Crystal & Symmetry & Case & Functional & Remark & Result & lab value \\
\hline
FeNiPd$_{3}$Au & Pmmm, no. 47 & 1 + 1 superlattice & GAM & - & total magnetic moment per atom 0.8 μB/atom & - \\
Zr$_{8}$NiPtGa$_{2}$ & P422, no. 89 & - & HSE06 & - & density of states within about 0.4 eV of the Fermi energy 0.903 states/eV per atom & - \\
CrFeIr6 & Pmma & 2 + 2 superlattice & SCAN & not the ground state & density of states within about 0.4 eV of the Fermi energy 0.699 states/eV per atom; spin polarization near E$_{F}$ 37.78 %; maximum local spin moment 3.218 Bohr magnetons & - \\
HfPd3 & Pm-3m & - & RPA@r2SCAN & - & enthalpy of formation -0.9 eV atom⁻¹ & HfPd3 (P63/mmc): formation enthalpy = -354 kJ/mol (powder, direct synthesis calorimetry) \\
CdY3Al2 & P4/mmm & - & r2SCAN & - & volume per atom 24 Å^3/atom & - \\
Ti$_{2}$MoCo & P4/mmm, no. 123 & - & PBEsol & - & volume per atom 14 Å^3/atom & - \\
Mn4BC & P4/mcc & 1 + 1 superlattice & PBEsol & - & density of states within about 0.4 eV of the Fermi energy 1.118 states/eV per atom & - \\
Ti$_{4}$CdAu & P4/mmm, no. 123 & 1 + 1 superlattice & HSE06 & - & calculated bandgap energy 0.0 eV & - \\
Ta3Au & P4/mmm & - & HSE06 & - & calculated bandgap energy 0.0 eV & Ta3Au (A15, Pm-3n): band gap = 0 eV (a metal, no gap) \\
rock-salt zinc(II) sulfide & - & - & HSE06 & - & volume per atom 16 Å^3/atom & ZnS (4-layer polytype, P63mc): volume = 19.81 Å³/atom (diffraction) \\
Fr$_{2}$PtH$_{2}$ & I4/mmm, no. 139 & - & vdW-DF2 & - & enthalpy of formation -0.4 eV atom⁻¹ & - \\
Hf$_{3}$Zr$_{3}$Pt$_{4}$Ni$_{2}$ & Pm, no. 6 & 1 + 1 superlattice & r2SCAN & - & calculated bandgap energy 0.0 eV & - \\